Calculated properties

compound	symmetry	case	functional	result	experimental value
ordered Zn₀.₇₅Hg₀.₂₅S	#65	-	DFT-r2SCAN	formation enthalpy -0.50 eV per atom	-
Sc₃WZn₂	#123	-	DFT-r2SCAN	mean density of states in a window of roughly ±0.4 eV centred on EF 1.031 states/eV per atom; maximum zone-centre vibrational frequency of the computational cell 259.6 cm⁻¹	-
AgCl₁₂NbTa	#1	-	r2SCAN+D3(BJ)-ATM	formation enthalpy -1.36 eV per atom	-
YScO4	Cm	+2% biaxial strain in the (010) plane	DFT-r2SCAN	atomic volume 11.9 Å^3/atom	-
chalcopyrite MgN₂Si	-	+4.5% uniaxial strain along [110], other dimensions held	DFT-PBEsol	calculated band gap 3.35 eV	unstrained MgN2Si (Pna21): band gap = 5.6 eV (X-ray emission and absorption)
CdPb3S3Se	R3m	-	DFT-HSE06	formation enthalpy -0.58 eV per atom	-
Ti3GaN2	P63/mmc	-	LDA (VWN)	mean density of states in a window of roughly ±0.4 eV centred on EF 0.493 states/eV per atom	-
O₂Ti-II	-	-0.5% biaxial strain in the (001) plane	DFT-r2SCAN	atomic volume 10.2 Å^3/atom	unstrained O2Ti (P42/mnm): volume = 10.39 Å³/atom (diffraction)
ordered Ag₂Sn₀.₂₅Ge₀.₇₅	#1	-	SevenNet-l3i5 (machine-learned potential)	atomic volume 18.9 Å^3/atom	-
beta-cristobalite O₂Si	#122	+4.5% biaxial strain in the (110) plane	DFT-HSE06	minimum optical phonon frequency ω_min at the Γ point (imaginary modes negative) 76.31 cm⁻¹	-
AgInZr	#194	-	DFT-HSE06	bulk modulus B 102 GPa	-
Ti2GeN	R-3m	-	DFT-PBEsol	atomic volume 12.7 Å^3/atom	-